{"compound": "Al2Y", "space_group": "I4/mmm, no. 139", "method": "WC+SOC", "density of states within about 0.2 eV of the Fermi level [states/eV per atom]": 0.737}
{"compound": "TaCoCu4", "space_group": "F-43m, no. 216", "method": "DFT (LDA)", "density of states within about 0.2 eV of the Fermi level [states/eV per atom]": 0.398}
{"compound": "beta-magnesium silver antimonide", "space_group": "P4/nmm, no. 129", "system": "+0.75% biaxial strain in the (100) plane", "method": "DFT-HSE06", "density of states within about 0.2 eV of the Fermi level [states/eV per atom]": 0.107, "energy relative to the unstrained cell [meV/atom]": 0.891, "mean in-plane stress, positive in tension [GPa]": 0.851}
{"compound": "V3Se2", "space_group": "I4/mmm, no. 139", "system": "on the lattice of Nb3Se2", "method": "r2SCAN+rVV10", "density of states within about 0.2 eV of the Fermi level [states/eV per atom]": 0.922}
{"compound": "Sr2Cr3As2O2", "space_group": "I-4m2, no. 119", "system": "-2% biaxial strain in the (001) plane", "method": "DFT-PBEsol", "density of states within about 0.2 eV of the Fermi level [states/eV per atom]": 0.570, "spin polarisation near the Fermi level [%]": 49.22, "largest spin moment on one atom [μB]": 2.658, "energy relative to the unstrained cell [meV/atom]": 5.998, "mean in-plane stress, positive in tension [GPa]": -2.854, "measured": "unstrained Sr2Cr3As2O2 (I4/mmm): ordered moment 2.68 μB (for Cr, neutron powder diffraction)"}
{"compound": "TaPd5", "space_group": "Cmmm, no. 65", "system": "+0.8% biaxial strain in the (010) plane", "method": "rev-vdW-DF2", "density of states within about 0.2 eV of the Fermi level [states/eV per atom]": 0.531}
{"compound": "BePbSb2", "space_group": "I-42d, no. 122", "system": "-1% biaxial strain in the (100) plane", "method": "HSEsol", "density of states within about 0.2 eV of the Fermi level [states/eV per atom]": 0.044, "energy relative to the unstrained cell [meV/atom]": 1.488, "mean in-plane stress, positive in tension [GPa]": -0.856}
{"compound": "Ti6HfAl", "space_group": "P-6m2", "method": "TM", "density of states within about 0.2 eV of the Fermi level [states/eV per atom]": 0.874}
{"compound": "Ca2Au3Si", "space_group": "Pmm2, no. 25", "method": "DFT-HSE06", "density of states within about 0.2 eV of the Fermi level [states/eV per atom]": 0.286}
{"compound": "V6NiPt", "space_group": "Pm-3", "method": "DFT-PBEsol", "density of states within about 0.2 eV of the Fermi level [states/eV per atom]": 1.378, "shear modulus (Hill average) [GPa]": 106.7, "Young's modulus (Hill average) [GPa]": 276.9, "elastic constant C11 [GPa]": 418.1, "elastic constant C12 [GPa]": 133.4, "elastic constant C44 [GPa]": 87.83}
{"compound": "TiV2Mo", "space_group": "Fm-3m, no. 225", "method": "WC", "density of states within about 0.2 eV of the Fermi level [states/eV per atom]": 1.763, "mean Fermi velocity [10⁵ m/s]": 3.611}
{"compound": "TaZr2S6", "space_group": "P-3m1, no. 164", "system": "on the lattice of TaZr2Se6", "method": "r2SCAN+rVV10", "density of states within about 0.2 eV of the Fermi level [states/eV per atom]": 0.317}